| crystal | symmetry | case | method | remark | result | measured |
|---|---|---|---|---|---|---|
| IrRu3Si4 | Pm, monoclinic | - | PET-OMat-S (machine-learned potential) | without LO-TO splitting | top optical phonon 427 cm⁻¹ | - |
| ordered Si0.5Ge0.5 | Pm, monoclinic | -3% uniaxial strain along [001], other dimensions held | Tersoff (force field) | without LO-TO splitting | top optical phonon 524 cm⁻¹ | Si0.5Ge0.5 (diamond-type random alloy, Fd-3m): highest zone-centre phonon = 490 cm⁻¹ (film, 300 K, Raman scattering) |
| LiPO3 | R3m | - | optB88-vdW | - | volume 13.6 Å³ per atom | LiPO3 (P21/c): volume = 11.91 Å³/atom (diffraction) |
| rutile-type ZrO2 | P42/mnm | -0.75% biaxial strain in the (001) plane | PET-OMat-S+D3(BJ) (machine-learned potential) | - | volume 12.8 Å³ per atom | unstrained ZrO2 (P21/c): volume = 11.74 Å³/atom (diffraction) |
| Hf4ZnSn | C2/m, monoclinic | +1.5% biaxial strain in the (001) plane | DFT-PBEsol | - | volume 20.5 Å³ per atom | - |
| LiBiO2 | R-3m, rhombohedral | - | DFT (LDA) | - | mean electron mass 0.37 electron masses | - |
| GaTe | - | sheet, +3% uniaxial strain in its plane, at right angles to a shortest lattice vector | PW91 | - | ionization potential 5.34 eV | - |
| In2GeHfO7 | Cm, monoclinic | - | DFT-PBEsol | - | energy of formation -2.15 eV per atom | - |
| Ti3C2F | P-4m2 | +3.38% shear strain between [100] and [001] | DFT-PBEsol | - | density of states within about 0.2 eV of the Fermi level 0.880 states/eV per atom; energy relative to the unstrained cell 2.618 meV/atom; shear stress 2.204 GPa | - |
| SnF2Br2 | Cmmm, orthorhombic | -2.4% biaxial strain in the (010) plane | hybrid DFT (HSE06) | - | computed band gap 2.60 eV | - |
| ordered Cd0.25Zn0.75Se0.75Te0.25 | Cm, monoclinic | - | Stillinger-Weber (force field) | - | volume 25.3 Å³ per atom | - |
| ordered Ta0.5Nb0.5N | Cm, monoclinic | +2.4% uniaxial strain along [001], other dimensions held | revTPSS | - | density of states within about 0.4 eV of the Fermi level 0.130 states/eV per atom | - |
| ScInAl2As4 | P3m1, trigonal | +1.5% biaxial strain in the (0001) plane | hybrid DFT (HSE06) | - | computed smallest direct gap 1.659 eV | - |
| Co3Fe5 | Cmm2 | at 12 GPa | DFT-PBEsol | - | net moment 2.01 μB per atom | - |
| WMoPt3Al7 | P312 | -3% biaxial strain in the (11-20) plane | DFT-PBE | - | density of states within about 0.4 eV of the Fermi level 0.436 states/eV per atom; energy relative to the unstrained cell 23.52 meV/atom; mean in-plane stress, positive in tension -8.312 GPa | - |
| β-brass (CuZn) | Pm-3m, cubic | - | DFT (r2SCAN) | - | density of states within about 0.2 eV of the Fermi level 0.235 states/eV per atom; mean Fermi velocity 14.06 10⁵ m/s | - |